Simulation summary

## GaAlAsSb in P3m1, (11-20)-oriented surface, film thickness 4.2 Å
HSE results
ionization potential: 5.8 eV

## YSc2InN4 in C2/m, (0 1 0)-oriented surface, film thickness 8.2 Å
GGA-PBEsol results
electron affinity: 2.9 eV

## Fe4Mn3Pt in P4/mmm
PET-OMat-S (machine-learned potential) results
shear modulus (Hill average): 53.49 GPa
Young's modulus (Hill average): 142.6 GPa
elastic constant C11: 154.7 GPa
elastic constant C12: 132.5 GPa
elastic constant C13: 134.3 GPa
elastic constant C33: 173.6 GPa

## ordered Hf0.5Ti0.5S2 in P2/m
r²SCAN results
calculated smallest direct gap: 0.693 eV

## As2Se3 (arsenic(III) selenide) in C2/m, two-dimensional crystal, 2L
r2SCAN+D4 results
ionization potential: 5.3 eV

## YMn6Sn4Ge2 in P6/mmm
GGA-PBEsol results
density of states within about 0.4 eV of the Fermi level: 0.583 states/eV per atom
spin polarisation near the Fermi level: -10.04 %
largest spin moment on one atom: 2.147 μB
lab value: ordered moment 2.19 μB (hexagonal, Ge on 2c, single crystal, for Mn, 1.5 K, single-crystal neutron diffraction)

## MgTe (magnesium telluride) in F-43m, (1 1 0)-oriented surface, film thickness 6.9 Å
HSE06@PBE results
electron affinity: 3.1 eV

## ordered Ge0.5Sn0.5O2 in Cmmm
HSE06@PBE results
calculated widest gap near the Fermi level: 2.860 eV
calculated gap between filled and empty levels: 2.860 eV

## Hf2VCN2 in Imm2, (010) surface, 4.4 Å film
GGA-PBEsol results
remark: not the ground state; doubtful
work function: 2.8 eV

## ordered Sn0.25Ge0.125Si0.625 in Amm2
r2SCAN+rVV10 results
remark: doubtful: the gap is so narrow that the bands may be inverted
hole mass (harmonic mean over directions): 0.148 m_e

## fcc indium metal, (0 0 1)-oriented surface, film thickness 9.5 Å
GGA-PBE results
remark: doubtful
density of states within about 0.2 eV of the Fermi level: 0.545 states/eV per atom

## ScInAl2O6 in Cm
GGA-PBEsol results
volume: 11 Å³/atom

## SrS2 (strontium disulfide) in I4/mcm, neutral vacancy on the S sublattice (V(S)), supercell size: 24 atoms
r²SCAN results
mean outward shift of the defect site's first shell of neighbours: -0.319 Å
largest shift of a host atom: 0.319 Å

## WMoS2Se2 in P3m1, neutral vacancy on the S sublattice (V(S)) (site 4 of 4), supercell size: 36 atoms
GFN1-xTB (tight binding) results
remark: doubtful: it relaxed to a cell whose proportions differ from the given one's by over 8%
calculated gap between filled and empty levels: 0.000 eV

## IrWO5 in Amm2, (0 1 0)-oriented surface, film thickness 7.8 Å
GGA-PBEsol results
work function: 5.8 eV

## Hf2Ti2CN3 in R-3m, neutral vacancy on the N sublattice (V(N)) (next to 6 Ti), supercell size: 32 atoms
GGA-PBE results
mean outward shift of the defect site's first shell of neighbours: 0.104 Å
largest shift of a host atom: 0.105 Å

## PbFCl-type zirconium oxide sulfide, (1 0 0)-oriented surface, film thickness 14.4 Å
GGA-PBE results
ionization potential: 5.9 eV

## wurtzite gallium(III) arsenide, (11-20)-oriented surface, film thickness 10.2 Å
r²SCAN results
surface energy: 0.6 J/m2
lab value: GaAs (zinc-blende, F-43m): surface energy 0.86 J/m² ((110) face)

## NbW3Te4Se4, two-dimensional crystal
DFT-LDA results
work function: 5.3 eV

## NaCl-type caesium chloride
GGA-PBE results
volume: 44 Å³/atom
lab value: volume 43.24 Å³/atom (diffraction)

## Nb2W2Al11Zn in Cm, dopants on mutually distant sites
r2SCAN+SOC results
remark: doubtful: it includes the strain energy of another functional's geometry
interaction energy of the pair (negative for attraction): 0.199 eV

## BaFe2Al9 in P6/mmm, neutral Al vacancy (10-fold site), 24-atom cell
GGA-PBEsol results
density of states within about 0.4 eV of the Fermi level: 0.542 states/eV per atom

## diamond cubic Si in Fd-3m, (001) surface, 20.4 Å film, hydrogen-capped
HSE06@PBE results
calculated smallest direct gap: 1.426 eV
lab value: bulk Si (Fd-3m): smallest direct gap 3.4 eV (300 K)

## SnGe2Se3 in Cm, (0 1 0)-oriented surface, film thickness 4.0 Å
HSEsol results
calculated smallest direct gap: 1.972 eV

## La2YScO6 in Cm, (0 1 0)-oriented surface, film thickness 5.6 Å
optB88-vdW results
calculated smallest direct gap: 3.006 eV

## GeSSe in P2/m, sheet, 4 layers
PBE+D3(BJ) results
calculated band gap: 0.0 eV

## reidite (zirconium orthosilicate), (1 0 1)-oriented surface, film thickness 12.9 Å
HSE06@PBE results
calculated band gap: 5.6 eV
lab value: bulk ZrSiO4 (I41/amd): band gap 7.1 eV (estimate from synchrotron-excited luminescence spectra)

## 2H-WSSe, two-dimensional crystal, 1-layer slab
HSE results
calculated smallest direct gap: 2.307 eV
lab value: WSSe (alloy, P63/mmc): optical gap 1.77 eV (1 layer, micro-photoluminescence peak)

## Cd3F2Br4 in I4/mmm
SevenNet-0 (machine-learned potential) results
volume: 31 Å³/atom

## InAlSe3 in R3c, (11-20)-oriented surface, film thickness 13.3 Å
PW91 results
electron affinity: 5.0 eV

## Nb3Ga2 in P4/mbm, neutral vacancy on the Ga sublattice (V(Ga)), supercell size: 30 atoms
r²SCAN results
mean outward shift of the defect site's first shell of neighbours: -0.047 Å
largest shift of a host atom: 0.119 Å

## Pb2FeNbO6 in Pmm2
HSE03 results
remark: not the ground state
calculated widest gap near the Fermi level: 1.237 eV
calculated gap between filled and empty levels: 1.237 eV
largest spin moment on one atom: 4.231 μB
lab value: PbFe0.5Nb0.5O3 (alloy, rhombohedral perovskite, R3): ordered moment 0.8 μB (polycrystal, for Fe, 77 K, neutron diffraction); PbFe0.5Nb0.5O3 (perovskite, Cm): band gap 2.55 eV (powder, UV-Vis spectroscopy)